- CaAl₂GaSi [I4mm, tetragonal]: DFT-HSE06 atomic volume 19.5 Å³/atom
- Ti3Ag [P63/mmc]: EAM (force field) (remark: doubtful: the cell and its end members may not have kept one structure) mixing energy relative to Ti and Ag in the P63/mmc structure 3.154 meV atom⁻¹
- CsSnTe₃ [P-1, triclinic]: DFT-PBEsol crystallographic density D_x 5.161 g/cm³, average nearest-neighbor distance 2.965 Å, unit-cell edge length a 7.600 Å, lattice constant b 7.844 Å, cell length c 8.370 Å, ⟨d_NN⟩ for Te 2.759 Å
- Cs₂SrSnTe₄ [I-42m, tetragonal]: DFT-HSE06 theoretical direct gap E_g,dir 2.259 eV
- CdZn₂SeTe₂ [P2, monoclinic]: DFT (LDA) (remark: without LO-TO splitting) maximum zone-center phonon frequency (no LO-TO splitting) 212 1/cm
- Cd₄S₃Se [I4/mmm, tetragonal]: DFT-r2SCAN theoretical band gap 0.42 eV
- Cs₄TeSe [P4/mmm, tetragonal]: DFT-r2SCAN ΔE_f -1.26 eV atom⁻¹
- ZnTe [P6422], -0.8% uniaxial strain along [1-100]: GW (G0W0 from r2SCAN) theoretical band gap 1.44 eV [measured: unstrained ZnTe (F-43m): band gap 2.28 eV (298 K)]
- Cu₂CdSiS₂Te₂ [C2, monoclinic], uniaxially strained by +1% along [001]: DD-r2SCANH theoretical direct gap E_g,dir 1.701 eV
- CdZnGeSe4 [I-4], -2.4% uniaxial strain along [100]: DFT-r2SCAN theoretical band gap 1.32 eV
- Mg₂Ge₃S₃Se₂ [R-3m, rhombohedral]: SOGGA effective mass of electrons 0.21 mₑ
- Al₃P₂As [P-4m2, tetragonal]: DFT-r2SCAN (remark: doubtful) effective mass of electrons 0.34 mₑ
- Mg3Zn3S2Te4 [P3m1]: mBJ harmonic mean of the directional hole effective masses 0.452 mₑ
- Mg₂Zn₃Se₄Te [Imm2, orthorhombic]: DFT-r2SCAN atomic volume 25.3 Å³/atom
- Sc₄PAsBi₂ [P2/m, monoclinic]: vdW-DF-cx electronic DOS in a window of about ±0.2 eV centered on the Fermi energy 0.274 states/eV per atom
- Ta₆NiPt [Pm-3, cubic]: LAK theoretical band gap 0.00 eV
- Sc₃InO₆ [P-3m1, trigonal]: DFT-PBEsol harmonic mean of the directional hole effective masses 0.824 mₑ, polycrystalline shear modulus in the Voigt-Reuss-Hill approximation 64.34 GPa, modulus of elasticity (Hill average) 171.4 GPa, C11 273.5 GPa, C12 173.5 GPa
- Nb₅Ni [P4/mmm, tetragonal]: AM05 atomic volume 16.5 Å³/atom [measured: Nb5Ni (Fd-3m): volume 16.44 Å³/atom (diffraction)]
- solid hydrogen peroxide (HO) [P41212], at 6 GPa: HSE06+D3 dilatation ΔV/V -16.06 %
- TiCoIrAl [Pmmm, orthorhombic]: OFR2 atomic volume 13.3 Å³/atom
- AgTlGeH₆ [P312, trigonal]: DFT-HSE06 theoretical band gap 0.00 eV
- NiSi2 [Fm-3m], +3.6% biaxial strain in the (111) plane: DFT-r2SCAN theoretical band gap 0.00 eV
- In₆BiSbTe₄ [C2/m, monoclinic]: SevenNet-l3i5 (machine-learned potential) atomic volume 30.9 Å³/atom
- Mg2In [I4/mmm]: rev-vdW-DF2 (remark: doubtful) electronic DOS in a window of about ±0.2 eV centered on the Fermi energy 0.390 states/eV per atom